Cl1 Mn2 P1 [R-3m, no. 166], pressurized to 1.5 GPa; PBE; maximum atom-resolved spin moment 3.627 Bohr magnetons
Fe1 P1 S3 [C2/m, no. 12], -1.2% (001) biaxial strain; r2SCAN (remark: not the ground state); maximum atom-resolved spin moment 3.291 Bohr magnetons [experimental value: unstrained Fe1 P1 S3 (monoclinic layered, C2/m): ordered moment = 4.52 μB (single crystal, for Fe, 2 K, single-crystal neutron diffraction)]